Calculated properties

Task: estimate the MACE-MPA-0 (machine-learned potential) result for FeCa2SbO6 in No. 11 (remark: not the ground state).
Answer: volume 12.1 Å³ per atom

Q: What does DFT (PBEsol) give for PtTe2 in P-3m1?
A: The volume is 24.2 Å³ per atom.
Experiment gives PtTe2 (P-3m1) a volume of 24.43 Å³/atom (diffraction).

Q: What does DFT (PBEsol) give for W4C3 in R-3m (on the lattice of Nb4C3)?
A: The mean distance to the nearest neighbour is 2.179 Å and the mean distance from the W site to its first shell of neighbours is 2.204 Å.

Task: estimate the HSE06@PBE result for NbTaO5 in No. 10 (remark: doubtful: the cells may differ in a second way, such as a distortion that only some of them made, so their differences needn't come from the stated change).
Answer: calculated band gap 3.77 eV

Q: What does DFT (PBE) give for Be3BaO4 in No. 190?
A: The elastic constant C33 is 259.1 GPa, the elastic constant C44 is 55.88 GPa, the Poisson's ratio (Hill average) is 0.259, the longitudinal speed of sound in a polycrystal is 7.398 km/s, the transverse speed of sound in a polycrystal is 4.219 km/s and the elastic Debye temperature is 625.8 K.

Task: estimate the PET-MAD-S 1.6 (machine-learned potential) result for InYB2N4 in No. 10.
Answer: formation energy -1.03 eV per atom

Q: What does DFT (r2SCAN) give for ordered Ga0.5Al0.5N in No. 156?
A: The calculated band gap is 3.38 eV.

Task: estimate the MACE-MPA-0+D3(BJ) (machine-learned potential) result for ZnWO4 (zinc tungstate) in No. 216 (in the ZnTeO4 lattice).
Answer: shear modulus (Hill average) 9.95 GPa, Young's modulus (Hill average) 28.10 GPa, elastic constant C11 60.90 GPa, elastic constant C12 49.38 GPa, elastic constant C44 14.36 GPa and Poisson's ratio (Hill average) 0.412